r²SCAN+U run on Fe2 O9 Pd1 Sr3 (P-3m1) finished: volume = 12 Å³ per atom
r²SCAN+rVV10 run on As1 Cl1 Hg3 S4 (P63mc) finished: volume = 24 Å³ per atom
r2SCAN run on NdVO4 (I41/amd) finished: volume = 15 Å³ per atom [expt.: volume 14.39 Å³/atom (diffraction)]
r²SCAN+U run on Ag1 F4 Fe1 (Cmcm) finished: volume = 14 Å³ per atom
r2SCAN run on O1 Se2 V1 Y1 (C2/m) finished: volume = 18 Å³ per atom
r2SCAN run on R-Nb2O5 (C2/m) finished: volume = 14 Å³ per atom [expt.: volume 14.64 Å³/atom (diffraction)]
r2SCAN run on τ-MnAl (P4/mmm) finished: volume = 14 Å³ per atom
r²SCAN+rVV10 run on F12 Mg1 Sb2 (P-1) finished: volume = 13 Å³ per atom
r2SCAN run on Cr3 In1 S5 (C2/m) finished: volume = 19 Å³ per atom
r2SCAN run on Sm2O2Se (P-3m1) finished: volume = 19 Å³ per atom [expt.: volume 18.36 Å³/atom (diffraction)]
r2SCAN run on As1 Fe1 Ni1 (Pm) finished: volume = 13 Å³ per atom
r²SCAN+U run on Sr4TaVO8 (Cmmm) finished: volume = 14 Å³ per atom
r2SCAN run on Li1 Nb1 O6 Sr3 (R-3c) finished: volume = 14 Å³ per atom
r2SCAN run on O6 Pd1 Sb2 (P42/mnm) finished: volume = 12 Å³ per atom
r2SCAN run on sphene (CaTiSiO5) (C2/c) finished: volume = 12 Å³ per atom [expt.: volume 11.49 Å³/atom (diffraction)]
r2SCAN run on Cu4 Pd1 Yb1 (F-43m) finished: volume = 14 Å³ per atom
r2SCAN run on Li2 O5 Si2 (Pbcn) finished: volume = 11 Å³ per atom [expt.: volume 11.06 Å³/atom (diffraction)]
r2SCAN run on triclinic Ag2Mo2O7 finished: volume = 13 Å³ per atom [expt.: volume 13.36 Å³/atom (diffraction)]
r2SCAN run on BaSn3O4 (P-62c) finished: volume = 20 Å³ per atom
r²SCAN+U run on Gd5 O12 V2 (C2) finished: volume = 13 Å³ per atom
r2SCAN run on Ba1 Be1 O4 Si1 (Cm) finished: volume = 14 Å³ per atom
r2SCAN run on In4 N12 P6 S1 (Cm) finished: volume = 14 Å³ per atom
r2SCAN run on alpha-PbO2 (Pbcn) finished: volume = 14 Å³ per atom [expt.: volume 13.49 Å³/atom (diffraction)]
r2SCAN run on Ga3VO7 (R3m) finished: volume = 12 Å³ per atom
r²SCAN+rVV10 run on 2H-LaBr2 (P63/mmc) finished: volume = 34 Å³ per atom [expt.: volume 33.71 Å³/atom (diffraction)]
r²SCAN+U run on Ce2 Cl3 N1 (Ibam) finished: volume = 24 Å³ per atom [expt.: volume 23.98 Å³/atom (293 K, diffraction)]
r2SCAN run on Ga1 O4 Pt1 (I41md) finished: volume = 10 Å³ per atom
r²SCAN+U run on Cu3 Fe4 Gd1 O12 (Im-3) finished: volume = 10 Å³ per atom [expt.: volume 10.01 Å³/atom (100 K, diffraction)]
r²SCAN+U run on Ba2 Cu2 F12 Fe1 (P-1) finished: volume = 13 Å³ per atom
r²SCAN+U run on F6 Fe1 Sr1 (R-3m) finished: volume = 13 Å³ per atom
r2SCAN run on Ag1 Ba2 O8 P2 (C2/m) finished: volume = 17 Å³ per atom
r²SCAN+rVV10 run on Br6 Sr1 Th1 (Pmma) finished: volume = 30 Å³ per atom